Computed values

Task: estimate the revPBE result for In<sub>2</sub>PAs (P-4m2) (remark: without LO-TO splitting).
Answer: ω<sub>max</sub>(Γ) 276 cm-1

Q: What does MACE-MPA-0 (machine-learned potential) give for ScVI<sub>6</sub> (P-31m) (remark: doubtful: it includes the strain energy of another functional's geometry)?
A: The formation energy is -1.02 eV atom⁻¹.

Q: What does PBE give for δ-tungsten mononitride (P-6m2)?
A: The B<sub>0</sub> is 376 GPa.
As measured, WN (P-6m2) has a bulk modulus of 342 GPa (powder, hydrostatic volume compression).

Q: What does r²SCAN give for CoB<sub>2</sub>GeO<sub>6</sub> (R-3)?
A: The total magnetic moment per atom is 0.30 μB per atom.